Calculated properties

| crystal | symmetry | case | method | remark | highest zone-center phonon [cm⁻¹] | experiment |
|---|---|---|---|---|---|---|
| CaZnSn2O6 | R3 | - | SevenNet-l3i5 (machine-learned potential) | without LO-TO splitting | 595 | - |
| hexagonal NiTe | - | - | vdW-DF-C09 | without LO-TO splitting | 208 | - |
| cubic perovskite CaSnO3 | Pm-3m, cubic | - | DFT-PBE | without LO-TO splitting | 684 | - |
| ScPO4 | I-4, tetragonal | - | SevenNet-l3i5 (machine-learned potential) | without LO-TO splitting | 1050 | - |
| rock salt SnP | - | - | r2SCAN+rVV10 | without LO-TO splitting | 132 | - |
| PbBi | Fm-3m, cubic | - | WC | without LO-TO splitting | 74 | - |
| In3GaTe4 | P3m1 | - | PET-OMAD-S+D3(BJ) (machine-learned potential) | without LO-TO splitting | 244 | - |
| CoAl2 | P-3m1, trigonal | - | DFT-PBE | without LO-TO splitting | 342 | - |
| KNaZn2F6 | Fm-3m, cubic | under 6 GPa | PET-OMAD-S (machine-learned potential) | without LO-TO splitting | 600 | - |
| TaNi2 | I4/mmm, tetragonal | - | EAM (force field) | doubtful: it relaxed to a cell whose proportions differ from the given one's by over 8%; without LO-TO splitting | 245 | - |
| MnCoFe3Ni3 | P-4m2, tetragonal | - | SevenNet-l3i5 (machine-learned potential) | not the ground state; without LO-TO splitting | 232 | - |
| GaN | - | (11-20) plane strained biaxially by +1.2% | DFT-PBEsol | without LO-TO splitting | 659 | unstrained GaN (P63mc): highest zone-centre phonon 692 cm⁻¹ (300 K, inelastic x-ray scattering) |
| WS3 | Pm-3m, cubic | (111) plane strained biaxially by -1.2% | PET-OMAD-S (machine-learned potential) | without LO-TO splitting | 412 | - |
| zinc blende SiC | - | (110) plane strained biaxially by -1.5% | DFT-PBEsol | without LO-TO splitting | 820 | unstrained SiC (3C (zinc blende), F-43m): highest zone-centre phonon 797.5 cm⁻¹ (292 K, FTIR reflectance) |
| CdHgSTe | P3m1, trigonal | (0001) plane strained biaxially by +2% | PET-OMat-S (machine-learned potential) | without LO-TO splitting | 238 | - |
| rock-salt SrO | Fm-3m | at 5 GPa | DFT-r2SCAN | without LO-TO splitting | 246 | SrO (Fm-3m) at ambient pressure: highest zone-centre phonon 224 cm⁻¹ |